First-principles data

- PtCaN (space group P42/mmc, no. 131), neutral missing nitrogen atom (v_{N}), periodic cell with 24 atoms: OFR2 density of states within about 0.4 eV of the Fermi level 0.296 states/eV per atom
- Ag2PtBa4(110) surface (space group C2/m, no. 12), 9.0 Å thick film: DFT-r2SCAN work function 2.4 eV
- NiPd3 (space group P4/mmm, no. 123): DFT-PBEsol density of states within about 0.4 eV of the Fermi level 1.455 states/eV per atom, spin polarisation near the Fermi level -37.56 %, largest spin moment on one atom 0.915 μB
- Cu4RhTi (space group F-43m, no. 216), substitutional scandium on the titanium site (Sc_{Ti}), 1 in every 4 substituted: DFT-HSE06 density of states within about 0.4 eV of the Fermi level 0.527 states/eV per atom
- orthorhombic perovskite calcium titanate: DFT-HSE06 calculated widest gap near the Fermi level 3.948 eV, calculated gap between filled and empty levels 3.948 eV [experimental value: band gap = 3.49 eV]
- Pb2SnCd3Na3K3S12 (space group C2, no. 5): TPSSh median energy of the optical transitions 6.278 eV
- CuNaRbAs (space group P21/m, no. 11), neutral missing arsenic atom (v_{As}), pure-element reservoirs, 32-atom supercell: MACE-MPA-0 (machine-learned potential) (remark: doubtful: it relaxed to a cell whose proportions differ from the given one's by over 8%) formation energy 2.8 eV
- BiSc5(100) surface (space group Cmmm, no. 65), 6.7 Å thick film: DFT (LDA) (remark: doubtful: it includes the strain energy of another functional's geometry) surface energy 1.3 J/m²
- Ga10NiCe2 (space group I4/mmm, no. 139), neutral interstitial carbon atom (C_{i}), pure-element reservoirs, 26-atom supercell: PET-OMat-S (machine-learned potential) formation energy 2.2 eV
- In2RhBa(001) surface (space group Cmcm, no. 63), 8.0 Å thick film: DFT-r2SCAN work function 3.6 eV
- MgZn5STe5 (space group Pm): DFT-r2SCAN mean electron effective mass 0.18 electron masses
- Mg3Pd2Ag3 (space group P-62m): HSE03 density of states within about 0.4 eV of the Fermi level 0.294 states/eV per atom
- Au2EuGe2(100) surface (space group I4/mmm, no. 139), 4.4 Å thick film: DFT-PBEsol calculated band gap 0.0 eV
- Pd3TeSe3 (space group Cm, no. 8): r²SCAN+SOC (remark: doubtful: it includes the strain energy of another functional's geometry) formation energy -0.3 eV per atom
- SrSe3 (space group P-421m, no. 113): HSE06+BSE median energy of the optical transitions 4.940 eV
- Ga2InHg3Te3I3 (space group P31m, no. 157): HSE06+D3(BJ) volume 33 Å³ per atom
- ordered Sc0.75In0.25N (space group Cmmm, no. 65), substitutional oxygen on the nitrogen site (O_{N}) (site 3 of 4), 1 in every 16 substituted: DFT-r2SCAN lattice constant a 6.417 Å, lattice constant b 12.86 Å, lattice constant c 4.531 Å, mean distance from the doped site to its 6 nearest neighbours 2.321 Å, change in volume per atom -0.253 %
- scheelite calcium tungstate: OFR2 calculated band gap 4.2 eV
- CrLiSe2, (11-20) thin film, t_film ≈ 7 Å, surface ∥ parent {110}_cubic, outermost Li → K: EV93 net magnetic moment 0.8 μB per atom
- Sr2NF (strontium nitride fluoride) (space group Fd-3m, no. 227), (001) facet, 10.6 Å thick film: DFT-HSE06 mean distance to the nearest neighbour 2.545 Å, distance between the film's outermost nuclei 8.054 Å, shortest distance between two atoms 2.464 Å
- Ni3RhFe4 (space group Pmma, no. 51), neutral rhodium antisite on the nickel site (Rh_{Ni}) (site 3 of 3), periodic cell with 32 atoms: BEEF-vdW largest spin moment on one atom 2.816 μB
- HfPt3Pd4 (space group C2/m), Ta substituting for Hf, 1 in 4: DFT-r2SCAN lattice constant a 16.12 Å, lattice constant b 4.012 Å, lattice constant c 3.949 Å, mean distance from the doped site to its 12 nearest neighbours 2.763 Å, change in volume per atom -0.434 %
- Zn8SSe7 (space group R3m), neutral S-on-Se antisite (site 1 of 7), 48-atom cell, from the pure elements: vdW-DF-cx (remark: doubtful: it includes the strain energy of another functional's geometry) formation energy -0.4 eV
- InCuPdTi (space group F-43m, no. 216): DFT-HSE06 calculated band gap 0.0 eV
- Nb2Ta (space group Cmmm, no. 65), neutral tantalum antisite on the niobium site (Ta_{Nb}) (next to 4 Nb and 4 Ta), periodic cell with 24 atoms: r²SCAN+SOC density of states within about 0.4 eV of the Fermi level 1.325 states/eV per atom
- InCu2Ca (space group Pmma, no. 51): DFT-PBEsol formation energy -0.3 eV per atom
- GeSe2 (space group I-42d): DFT-r2SCAN lattice constant a 5.959 Å, lattice constant c 9.530 Å [experimental value: a = 5.731, c = 9.691 Å (powder X-ray diffraction)]
- YSi2 (yttrium disilicide), (10-11) thin film, ca. 8 Å thick: DFT-PBEsol lattice constant a 4.071 Å, lattice constant b 10.50 Å, mean distance to the nearest neighbour 2.550 Å, height between the outermost atoms 6.268 Å
- Sc4Pd5Ag (space group P4/mmm), (110) surface, 4.7 Å film: rev-vdW-DF2 (remark: doubtful: it includes the strain energy of another functional's geometry) surface energy 1.4 J/m²
- double perovskite AuAgCs2Cl6(100) surface (space group I4/mmm, no. 139), 10.8 Å thick film: DFT (LDA) electron affinity 5.3 eV
- Sr2TaNO3 (space group Cmcm): DFT-r2SCAN formation energy -2.8 eV per atom
- AlCd2AgTe4 (space group I-42m, no. 121), substitutional bismuth on the tellurium site (Bi_{Te}), 1 in every 16 substituted: DFT (LDA) (remark: doubtful) net spin moment of the cell 0.267 μB, largest spin moment on one atom 0.122 μB